{"formula": "monoclinic K2Nb4V2O13", "sg": "C2/m", "xc": "PBE+U", "theoretical E_g sampled on the k-grid (possibly larger than the full-zone gap, set to 0 when less than 0.1 eV) [eV]": 0.19}
{"formula": "Y3Mn2Sb3O14", "sg": "R-3m", "xc": "r²SCAN", "net magnetic moment μ [μB/atom]": 0.00}
{"formula": "trigonal Mo2SbTe3", "sg": "P3m1", "xc": "PET-OMat-S (machine-learned potential)", "remark": "doubtful: it includes the strain energy of another functional's geometry", "E_f [eV/atom]": 0.23}
{"formula": "CdI2-type HfSe2", "case": "+3% biaxial strain in the (0001) plane", "xc": "PBE+D3(BJ)", "strain energy [meV atom⁻¹]": 17.75, "mean biaxial stress (tension positive) [GPa]": 3.769}
{"formula": "trigonal CdPbSeTe", "sg": "P3m1", "xc": "r²SCAN", "CBM effective mass [mₑ]": 0.35}
{"formula": "cubic Fe5ZnO8", "sg": "F-43m", "case": "-2.4% uniaxial strain along [110]", "xc": "PET-OMat-S (machine-learned potential)", "cell volume per atom [Å3/atom]": 11.2}
{"formula": "monoclinic PtCoB2", "sg": "P21/m", "xc": "SCAN", "remark": "doubtful: it includes the strain energy of another functional's geometry", "E_f [eV/atom]": -0.09}
{"formula": "MoO3", "case": "2D sheet", "xc": "LAK", "VBM depth below vacuum [eV]": 8.88}
{"formula": "Y5Ni2Bi", "sg": "I4/mcm", "case": "+2.4% biaxial strain in the (001) plane", "xc": "PET-OMAD-S (machine-learned potential)", "cell volume per atom [Å3/atom]": 24.5}
{"formula": "rhombohedral ordered PbSe0.5Te0.5", "sg": "R-3m", "xc": "PBEsol", "volumetric mass density [g cm⁻³]": 8.412, "mean nearest-neighbour (NN) spacing [Å]": 3.097, "a [Å]": 4.426, "lattice constant c [Å]": 21.68, "average Pb-site bond length (6 nearest neighbors) [Å]": 3.131}
{"formula": "monoclinic H2MnO2", "sg": "C2/m", "case": "-1% uniaxial strain along [100]", "xc": "LAK", "theoretical E_gap [eV]": 1.75}
{"formula": "Hf2Ag", "sg": "I4/mmm", "case": "at 1.5 GPa", "xc": "PBEsol", "cell volume per atom [Å3/atom]": 19.6}
{"formula": "tetragonal HfV2H4", "sg": "I41/a", "case": "-1.5% biaxial strain in the (001) plane", "xc": "PBE", "electronic DOS in a window of about ±0.4 eV centered on the Fermi energy [states/eV per atom]": 0.486, "strain energy [meV atom⁻¹]": 2.666, "mean biaxial stress (tension positive) [GPa]": -3.305}
{"formula": "orthorhombic ThCr2B6", "sg": "Immm", "case": "-2% uniaxial strain along [001]", "xc": "r²SCAN", "electronic DOS in a window of about ±0.2 eV centered on the Fermi energy [states/eV per atom]": 0.317, "strain energy [meV atom⁻¹]": 6.362, "σ_uniaxial (tensile > 0) [GPa]": -10.89}
{"formula": "Ag8SnSe6", "sg": "Pmn21", "case": "+1.8% shear strain between [010] and [001]", "xc": "PBE", "mean nearest-neighbour (NN) spacing [Å]": 2.607, "shortest Ag–X distance (X in the first shell) [Å]": 2.557, "first-shell Ag bond distance (max.) [Å]": 3.587}
{"formula": "tetragonal ordered PbZr0.5Ti0.5O3", "sg": "P4/mmm", "xc": "LDA", "cell volume per atom [Å3/atom]": 12.8}
{"formula": "orthorhombic WTiC2", "sg": "Pmm2", "xc": "PET-MAD-S 1.6 (machine-learned potential)", "remark": "without LO-TO splitting", "highest optical phonon frequency at Γ [cm-1]": 624}
{"formula": "orthorhombic ZnSb", "case": "-2% uniaxial strain along [100]", "xc": "r²SCAN+rVV10", "theoretical min. direct gap [eV]": 0.739}
{"formula": "tetragonal MnFe6Co", "sg": "P4/mmm", "case": "P4/mmm order with 0% unlike pairs", "xc": "PBEsol", "electronic DOS in a window of about ±0.4 eV centered on the Fermi energy [states/eV per atom]": 0.996, "near-E_F spin polarization [%]": 22.86, "largest local magnetic moment (spin contribution) [μ_B]": 2.277}
{"formula": "hexagonal Li2ZnVO4", "sg": "P-6m2", "xc": "PET-OMat-S (machine-learned potential)", "wavenumber of the lowest-lying optical phonon at the Brillouin zone centre (negative if imaginary) [cm-1]": 61.94}
{"formula": "trigonal ordered Al0.25Ga0.75N", "sg": "P3m1", "xc": "AM05", "hole effective mass (harmonic mean over directions) [mₑ]": 0.524}
{"formula": "fcc Co", "xc": "PW91", "electronic DOS in a window of about ±0.2 eV centered on the Fermi energy [states/eV per atom]": 1.146, "average band velocity magnitude at E_F [10⁵ m/s]": 3.742, "near-E_F spin polarization [%]": -73.91, "largest local magnetic moment (spin contribution) [μ_B]": 1.659, "experiment": "Co (cubic close-packed (fcc), nanocrystalline, Fm-3m): ordered moment = 1.8 μB (film, 21.6 nm, for Co, 300 K, SQUID magnetometry)"}
{"formula": "orthorhombic ordered Sn0.5Si0.25Ge0.25O2", "sg": "Pmmm", "case": "+1% uniaxial strain along [100]", "xc": "PBEsol+D3", "theoretical E_gap [eV]": 0.86}
{"formula": "orthorhombic Ba3HfTi2O9", "sg": "Amm2", "xc": "PBE", "remark": "doubtful", "hole effective mass (harmonic mean over directions) [mₑ]": 1.364}
{"formula": "orthorhombic Nb4CP3", "sg": "Pmmm", "case": "at 15 GPa", "xc": "PBEsol", "cell volume per atom [Å3/atom]": 13.8}
{"formula": "hexagonal ordered CaSe0.5Te0.5", "sg": "P-6m2", "xc": "PBEsol", "cell volume per atom [Å3/atom]": 28.5}
{"formula": "pyrochlore Y2Mn2O7", "case": "+0.75% biaxial strain in the (001) plane", "xc": "PBEsol", "net magnetic moment μ [μB/atom]": 0.55, "experiment": "unstrained Y2Mn2O7 (Fd-3m): saturation moment per atom = 0.4818 μB (powder, 5 K, magnetization versus field)"}
{"formula": "orthorhombic FeNiB", "sg": "Ima2", "case": "-2.4% uniaxial strain along [010]", "xc": "PBEsol", "a [Å]": 4.213, "cell length b [Å]": 4.868, "lattice constant c [Å]": 5.000, "volumetric mass density [g cm⁻³]": 8.118, "mean nearest-neighbour (NN) spacing [Å]": 2.110, "shortest Fe–X distance (X in the first shell) [Å]": 2.106}
{"formula": "trigonal GaBiO4", "sg": "P3121", "case": "+3% biaxial strain in the (0001) plane, other dimensions held", "xc": "HSE06@PBE", "theoretical min. direct gap [eV]": 2.483}
{"formula": "PtPdSi2", "sg": "P21/m", "xc": "PBEsol", "incompressibility [GPa]": 183}
{"formula": "demicheleite-(Cl) (BiSCl)", "sg": "Pnma", "xc": "PBE+D3(BJ)", "first-shell S bond distance (max.) [Å]": 2.717}
{"formula": "monoclinic MnZnSe2", "sg": "C2/m", "case": "+1% biaxial strain in the (001) plane", "xc": "PBEsol", "net magnetic moment μ [μB/atom]": 0.00}